Calculated properties

Within r²SCAN, orthorhombic Ga₂Mn₃CrHf₆N₂ (Imma) is found to have a volume of 15 Å³ per atom.
Within r²SCAN, orthorhombic As₄TeO₁₃ (Imma) is found to have a volume of 17 Å³ per atom.
Within HSE06, (H3O)2KV3(HF)6F18 (R-3) is found to have a volume of 14 Å³ per atom.
Within r²SCAN, Ba2ScOsO6 (Fm-3m) is found to have a volume of 14 Å³ per atom.
cubic SnInV₆ (Pm3̄) was studied in PBEsol, where its volume equals 15 Å³ per atom.
Within r²SCAN, NiSi3 (Cmcm) is found to have a volume of 17 Å³ per atom.
orthorhombic Pd₂FeGe₃ (Pnma) was studied in PBEsol, where its volume equals 15 Å³ per atom.
orthorhombic SnTi₂O₄ (Cmmm) was studied in r²SCAN+U+rVV10, where its volume equals 13 Å³ per atom.
tetragonal CuBa₂Se₃ (P4/mmm) was studied in r²SCAN, where its volume equals 30 Å³ per atom.
Within r²SCAN+rVV10, tetragonal PAt₃O₄ (P4/nmm) is found to have a volume of 28 Å³ per atom.
When HfSi2 (Cmcm) is measured, the volume is 16.23 Å³/atom (diffraction). C49 HfSi₂ was studied in r²SCAN, where its volume equals 16 Å³ per atom.
orthorhombic SnGaAgO₂ (I2₁2₁2₁) was studied in r²SCAN+rVV10, where its volume equals 15 Å³ per atom.